Calculated properties

Formula & Symmetry & System & Method & Remark & Result & observed \\
\hline
TiZn6 & R-3m & neutral Ti_Zn (next to 3 Ti and 8 Zn), supercell of 28 atoms & DFT (PBEsol) & - & density of states within about 0.4 eV of the Fermi level 0.493 states/eV per atom & - \\
(100)-oriented CoIn5 surface & I4/mcm & 3.5 Å thick layer & hybrid DFT (HSE06) & doubtful & work function 3.9 eV & - \\
BaCu2Si & R-3m & neutral Si_Cu, supercell of 32 atoms & hybrid DFT (HSE06) & - & density of states within about 0.4 eV of the Fermi level 0.310 states/eV per atom & - \\
(010)-oriented Fe2Pt2PdNi surface & Cm & 7.6 Å thick layer & hybrid DFT (HSE06) & doubtful: it includes the strain energy of another functional's geometry & surface energy 1.9 J/m² & - \\
Sc6Ag5Sn & - & (001) film, film thickness ~7 Å, {110}-oriented with respect to the parent cubic axes, Cu in place of the outermost Ag & hybrid DFT (HSE06) & doubtful & density of states within about 0.2 eV of the Fermi level 0.785 states/eV per atom & - \\
MgZnO2 & P3m1 & - & PBE0@PBE & - & theoretical widest gap near the Fermi level 4.153 eV; theoretical gap between filled and empty levels 4.153 eV & MgZnO2 (alloy, P63mc): band gap = 4.5 eV (film) \\
Hf2Ge & I4/mcm & Cr substituting for Ge, 1 in 8 & DFT (PBEsol) & - & density of states within about 0.4 eV of the Fermi level 0.744 states/eV per atom; spin polarisation near the Fermi level -0.31 %; net spin moment of the cell 0.593 μB; largest spin moment on one atom 0.387 μB & - \\
Sn3Cl8 & P21/c & - & r2SCAN+rVV10 & - & hole mass (harmonic mean over directions) 1.249 m_e & - \\
V2Sn2S5Se3 & Pm & Cl_Se (site 2 of 3), substituted fraction x = 1/6 & rVV10 & - & substitution energy -1.4 eV & - \\
BaY2NiO5 & Immm & - & DFT (PBEsol) & not the ground state & net moment 0.1 μB per atom & - \\
Ca4IrO6 & R-3c & - & hybrid DFT (HSE06) & - & theoretical widest gap near the Fermi level 2.707 eV; theoretical gap between filled and empty levels 0.988 eV; largest spin moment on one atom 0.688 μB & ordered moment = 0.42 μB (for Ir, taking the moments' arrangement from a calculation, at 4 K, by neutron diffraction, on a powder) \\
MgV4AlC2 & P-6m2 & - & EV93 & - & density of states within about 0.2 eV of the Fermi level 0.614 states/eV per atom & - \\
AuPS2 & - & neutral V_P in a sheet, supercell of 32 atoms & N12-SX & doubtful & electron affinity 5.0 eV & - \\
AsP & P3m1 & sheet, 4 layers & HISS & - & theoretical smallest direct gap 1.657 eV & bulk AsP (alloy, Cmce): band gap = 0.23 eV (FTIR absorption) \\
Nb5Mo & C2/m & - & DFT (PBEsol) & - & density of states within about 0.4 eV of the Fermi level 1.186 states/eV per atom & - \\
Ru4SiGe & Pmn21 & - & DFT (PBEsol) & - & energy of formation -0.3 eV per atom & - \\
(110)-oriented Fe5Co3Pd2 surface & P4/mmm & 7.7 Å thick layer & DFT (PBEsol) & - & mean distance to the nearest neighbour 2.414 Å; distance between the film's outermost nuclei 6.016 Å; shortest distance between two atoms 2.325 Å & - \\
In2AlAs3 & P63mc & (10-10) surface, 3.6 Å film & hybrid DFT (HSE06) & - & theoretical band gap 2.3 eV & - \\
Sr2Sc2O5 & C2/m & neutral O_i, pure-element reservoirs, 36-atom supercell & DFT (r2SCAN) & - & defect formation energy -0.3 eV & - \\
3R β-CuCNS & R3m & - & LC-ωPBE & - & theoretical widest gap near the Fermi level 8.399 eV; theoretical gap between filled and empty levels 8.399 eV & band gap = 3.6 eV (beta, hexagonal (rhombohedral), powder, UV-visible absorption) \\
Ti2CoCu & P4mm & - & DFT (r2SCAN) & - & net moment 0.3 μB per atom & - \\
TaCo2 & Fd-3m & - & DFT (r2SCAN) & doubtful & net spin moment of the cell 24.25 μB & - \\
(11-20)-oriented ZrAuGa surface & P-6m2 & 4.3 Å thick layer & r2SCAN+SOC & - & density of states within about 0.2 eV of the Fermi level 1.122 states/eV per atom & - \\
(110)-oriented MnFe4PtNi4 surface & P4mm & 5.4 Å thick layer & DFT (r2SCAN) & - & work function 4.6 eV & - \\